| crystal | symmetry | functional | result | expt. |
|---|---|---|---|---|
| Cu2MnAl Heusler alloy | - | PBEsol | λ_ep (minority spin) 0.21; spin-resolved λ_tr for the minority channel 0.24 | - |
| D022 VNi3 | I4/mmm | r2SCAN | electron-phonon coupling strength 0.19; proportion of the total e-ph coupling strength λ carried by the three lowest-lying branches 26 %; superconducting critical temperature T_c 0.00 K; superconducting critical temperature T_c (anisotropic calculation) 0.00 K; phonon-enhanced Sommerfeld coefficient 6.1 mJ/(K² mol of formula units); N(E_F) for both spins 0.54 per eV per atom | - |
| Ca1 Li1 Sn1 | P-6m2 | PBEsol + spin-orbit coupling | electron-phonon coupling strength 0.27; proportion of the total e-ph coupling strength λ carried by the three lowest-lying branches 26 %; superconducting critical temperature T_c 0.00 K; superconducting critical temperature T_c (anisotropic calculation) 0.00 K; phonon-enhanced Sommerfeld coefficient 3.0 mJ/(K² mol of formula units); N(E_F) for both spins 0.34 per eV per atom | - |
| Cu1 Ge2 Zr1 | P4/nmm | r2SCAN | electron-phonon coupling strength 0.44; proportion of the total e-ph coupling strength λ carried by the three lowest-lying branches 14 %; superconducting critical temperature T_c 0.69 K; superconducting critical temperature T_c (anisotropic calculation) 0.80 K; Tc (McMillan) 0.77 K; superconducting transition temperature from the Allen–Dynes formula 0.78 K | - |
| MAX-phase Ti2GaN | - | r2SCAN | electron-phonon coupling strength 0.30; proportion of the total e-ph coupling strength λ carried by the three lowest-lying branches 19 %; superconducting critical temperature T_c 0.00 K; superconducting critical temperature T_c (anisotropic calculation) 0.00 K; phonon-enhanced Sommerfeld coefficient 5.0 mJ/(K² mol of formula units); N(E_F) for both spins 0.41 per eV per atom | - |
| Ba1 Ga1 Ni2 | R-3m | r2SCAN | electron-phonon coupling strength 0.26; proportion of the total e-ph coupling strength λ carried by the three lowest-lying branches 31 %; superconducting critical temperature T_c 0.00 K; superconducting critical temperature T_c (anisotropic calculation) 0.00 K; phonon-enhanced Sommerfeld coefficient 5.0 mJ/(K² mol of formula units); N(E_F) for both spins 0.42 per eV per atom | - |
| Ba1 P2 Ru2 | I4/mmm | r2SCAN | electron-phonon coupling strength 0.23; proportion of the total e-ph coupling strength λ carried by the three lowest-lying branches 22 %; superconducting critical temperature T_c 0.00 K; superconducting critical temperature T_c (anisotropic calculation) 0.00 K; phonon-enhanced Sommerfeld coefficient 4.8 mJ/(K² mol of formula units); N(E_F) for both spins 0.33 per eV per atom | - |
| Ir4SiP | P4/mmm | PBEsol + spin-orbit coupling | electron-phonon coupling strength 0.40; proportion of the total e-ph coupling strength λ carried by the three lowest-lying branches 27 %; superconducting critical temperature T_c 0.32 K; superconducting critical temperature T_c (anisotropic calculation) 0.44 K; Tc (McMillan) 0.38 K; superconducting transition temperature from the Allen–Dynes formula 0.39 K | - |
| Er3 Ga2 Ni6 | Im-3m | r2SCAN | electron-phonon coupling strength 0.44; proportion of the total e-ph coupling strength λ carried by the three lowest-lying branches 4 %; T_c (superconducting, no 4f moments) 0.54 K; anisotropic-gap critical temperature with the 4f electrons treated as non-magnetic 0.80 K; McMillan T_c neglecting 4f magnetic moments 0.60 K; superconducting transition temperature from the Allen–Dynes equation without 4f moments 0.61 K | - |
| LaRu2GeN | Cmcm | r2SCAN | electron-phonon coupling strength 0.39; proportion of the total e-ph coupling strength λ carried by the three lowest-lying branches 16 %; superconducting critical temperature T_c 0.33 K; superconducting critical temperature T_c (anisotropic calculation) 0.38 K; Tc (McMillan) 0.38 K; superconducting transition temperature from the Allen–Dynes formula 0.39 K | - |
| CaRu2As2 | I4/mmm | r2SCAN | electron-phonon coupling strength 0.27; proportion of the total e-ph coupling strength λ carried by the three lowest-lying branches 51 %; superconducting critical temperature T_c 0.00 K; superconducting critical temperature T_c (anisotropic calculation) 0.00 K; phonon-enhanced Sommerfeld coefficient 4.0 mJ/(K² mol of formula units); N(E_F) for both spins 0.27 per eV per atom | - |
| WPt | Pmma | PBEsol + spin-orbit coupling | electron-phonon coupling strength 0.39; proportion of the total e-ph coupling strength λ carried by the three lowest-lying branches 27 %; superconducting critical temperature T_c 0.26 K; superconducting critical temperature T_c (anisotropic calculation) 0.41 K; Tc (McMillan) 0.29 K; superconducting transition temperature from the Allen–Dynes formula 0.30 K | - |
| Al4 C5 Zr2 | R-3m | r2SCAN | electron-phonon coupling strength 0.29; proportion of the total e-ph coupling strength λ carried by the three lowest-lying branches 19 %; superconducting critical temperature T_c 0.00 K; superconducting critical temperature T_c (anisotropic calculation) 0.13 K; phonon-enhanced Sommerfeld coefficient 6.3 mJ/(K² mol of formula units); N(E_F) for both spins 0.19 per eV per atom | - |
| C1 Ga1 Hf2 | P6_3/mmc | r2SCAN | electron-phonon coupling strength 0.29; proportion of the total e-ph coupling strength λ carried by the three lowest-lying branches 36 %; superconducting critical temperature T_c 0.00 K; superconducting critical temperature T_c (anisotropic calculation) 0.11 K; phonon-enhanced Sommerfeld coefficient 3.2 mJ/(K² mol of formula units); N(E_F) for both spins 0.26 per eV per atom | - |
| Mn1 Pt1 Ti2 | P4/mmm | PBEsol + spin-orbit coupling | electron-phonon coupling strength 0.52; proportion of the total e-ph coupling strength λ carried by the three lowest-lying branches 59 %; superconducting critical temperature T_c 1.2 K; superconducting critical temperature T_c (anisotropic calculation) 1.3 K; Tc (McMillan) 1.5 K; superconducting transition temperature from the Allen–Dynes formula 1.5 K | - |
| Ba1 In6 Pd1 | P4/mmm | r2SCAN | electron-phonon coupling strength 0.38; proportion of the total e-ph coupling strength λ carried by the three lowest-lying branches 22 %; superconducting critical temperature T_c 0.00 K; superconducting critical temperature T_c (anisotropic calculation) 0.10 K; phonon-enhanced Sommerfeld coefficient 7.9 mJ/(K² mol of formula units); N(E_F) for both spins 0.31 per eV per atom | - |
| Au2 In3 Rh1 Y3 | P-62m | PBEsol + spin-orbit coupling | electron-phonon coupling strength 0.48; proportion of the total e-ph coupling strength λ carried by the three lowest-lying branches 42 %; superconducting critical temperature T_c 0.46 K; superconducting critical temperature T_c (anisotropic calculation) 0.84 K; Tc (McMillan) 0.57 K; superconducting transition temperature from the Allen–Dynes formula 0.58 K | - |
| Al1 Ni4 Zr5 | P4/m | r2SCAN | electron-phonon coupling strength 0.49; proportion of the total e-ph coupling strength λ carried by the three lowest-lying branches 32 %; superconducting critical temperature T_c 0.77 K; superconducting critical temperature T_c (anisotropic calculation) 0.87 K; Tc (McMillan) 0.92 K; superconducting transition temperature from the Allen–Dynes formula 0.94 K | - |
| Ba1 Pd5 | P6/mmm | r2SCAN | electron-phonon coupling strength 0.38; proportion of the total e-ph coupling strength λ carried by the three lowest-lying branches 36 %; superconducting critical temperature T_c 0.12 K; superconducting critical temperature T_c (anisotropic calculation) 0.24 K; Tc (McMillan) 0.15 K; superconducting transition temperature from the Allen–Dynes formula 0.15 K | - |
| Ag3SnTe4 | I-42m | PBEsol + spin-orbit coupling | electron-phonon coupling strength 0.36; proportion of the total e-ph coupling strength λ carried by the three lowest-lying branches 39 %; superconducting critical temperature T_c 0.00 K; superconducting critical temperature T_c (anisotropic calculation) 0.00 K; phonon-enhanced Sommerfeld coefficient 14 mJ/(K² mol of formula units); N(E_F) for both spins 0.54 per eV per atom | - |
| Y5Zr3Ni16As12 | P-62m | PBEsol | electron-phonon coupling strength 0.38; proportion of the total e-ph coupling strength λ carried by the three lowest-lying branches 7 %; superconducting critical temperature T_c 0.22 K; superconducting critical temperature T_c (anisotropic calculation) 0.29 K; Tc (McMillan) 0.25 K; superconducting transition temperature from the Allen–Dynes formula 0.25 K | - |
| P2 Pd2 Sr1 | I4/mmm | r2SCAN | electron-phonon coupling strength 0.53; proportion of the total e-ph coupling strength λ carried by the three lowest-lying branches 44 %; superconducting critical temperature T_c 1.2 K; superconducting critical temperature T_c (anisotropic calculation) 1.6 K; Tc (McMillan) 1.4 K; superconducting transition temperature from the Allen–Dynes formula 1.4 K | electron–phonon coupling constant 0.42 (single crystal, by McMillan's formula), superconducting temperature 0.7 K (by heat capacity, on a single crystal) |
| In1 Se6 Ti3 | R-3 | r2SCAN | electron-phonon coupling strength 0.35; proportion of the total e-ph coupling strength λ carried by the three lowest-lying branches 7 %; superconducting critical temperature T_c 0.00 K; superconducting critical temperature T_c (anisotropic calculation) 0.15 K; phonon-enhanced Sommerfeld coefficient 14 mJ/(K² mol of formula units); N(E_F) for both spins 0.43 per eV per atom | - |
| Bi2 Ga1 Hf6 | P-62m | PBEsol + spin-orbit coupling | electron-phonon coupling strength 0.16; proportion of the total e-ph coupling strength λ carried by the three lowest-lying branches 21 %; superconducting critical temperature T_c 0.00 K; superconducting critical temperature T_c (anisotropic calculation) 0.00 K; phonon-enhanced Sommerfeld coefficient 7.7 mJ/(K² mol of formula units); N(E_F) for both spins 0.31 per eV per atom | - |
| SrYRh4 | F-43m | r2SCAN | electron-phonon coupling strength 0.43; proportion of the total e-ph coupling strength λ carried by the three lowest-lying branches 14 %; superconducting critical temperature T_c 0.48 K; superconducting critical temperature T_c (anisotropic calculation) 0.47 K; Tc (McMillan) 0.53 K; superconducting transition temperature from the Allen–Dynes formula 0.54 K | - |
| Sc2Rh5ZnB2 | P4/mbm | r2SCAN | electron-phonon coupling strength 0.33; proportion of the total e-ph coupling strength λ carried by the three lowest-lying branches 14 %; superconducting critical temperature T_c 0.00 K; superconducting critical temperature T_c (anisotropic calculation) 0.00 K; phonon-enhanced Sommerfeld coefficient 13 mJ/(K² mol of formula units); N(E_F) for both spins 0.43 per eV per atom | - |
| BaNi2Ge | Pmmn | r2SCAN | electron-phonon coupling strength 0.22; proportion of the total e-ph coupling strength λ carried by the three lowest-lying branches 20 %; superconducting critical temperature T_c 0.00 K; superconducting critical temperature T_c (anisotropic calculation) 0.00 K; phonon-enhanced Sommerfeld coefficient 4.8 mJ/(K² mol of formula units); N(E_F) for both spins 0.42 per eV per atom | - |
| C14 ZrAl2 | P63/mmc | r2SCAN | electron-phonon coupling strength 0.14; proportion of the total e-ph coupling strength λ carried by the three lowest-lying branches 10 %; superconducting critical temperature T_c 0.00 K; superconducting critical temperature T_c (anisotropic calculation) 0.00 K; phonon-enhanced Sommerfeld coefficient 2.9 mJ/(K² mol of formula units); N(E_F) for both spins 0.36 per eV per atom | superconducting temperature 0.3 K |
| W3Mo | Fm-3m | r2SCAN | electron-phonon coupling strength 0.29; proportion of the total e-ph coupling strength λ carried by the three lowest-lying branches 25 %; superconducting critical temperature T_c 0.00 K; superconducting critical temperature T_c (anisotropic calculation) 0.00 K; phonon-enhanced Sommerfeld coefficient 4.9 mJ/(K² mol of formula units); N(E_F) for both spins 0.41 per eV per atom | - |
| Zr2InC MAX phase | P63/mmc | r2SCAN | electron-phonon coupling strength 0.18; proportion of the total e-ph coupling strength λ carried by the three lowest-lying branches 17 %; superconducting critical temperature T_c 0.00 K; superconducting critical temperature T_c (anisotropic calculation) 0.00 K; phonon-enhanced Sommerfeld coefficient 2.9 mJ/(K² mol of formula units); N(E_F) for both spins 0.26 per eV per atom | - |
| hcp Hf | P63/mmc | PBEsol + spin-orbit coupling | electron-phonon coupling strength 0.42; proportion of the total e-ph coupling strength λ carried by the three lowest-lying branches 61 %; superconducting critical temperature T_c 0.28 K; superconducting critical temperature T_c (anisotropic calculation) 0.32 K; Tc (McMillan) 0.32 K; superconducting transition temperature from the Allen–Dynes formula 0.33 K | electron–phonon coupling constant 0.34 (empirical, from tunnelling, Tc and specific heat), superconducting temperature 0.13 K (crystalline bulk element, uncharged) |
| Mo1 P1 | Pnma | r2SCAN | electron-phonon coupling strength 0.45; proportion of the total e-ph coupling strength λ carried by the three lowest-lying branches 24 %; superconducting critical temperature T_c 1.0 K; superconducting critical temperature T_c (anisotropic calculation) 1.1 K; Tc (McMillan) 1.2 K; superconducting transition temperature from the Allen–Dynes formula 1.2 K | - |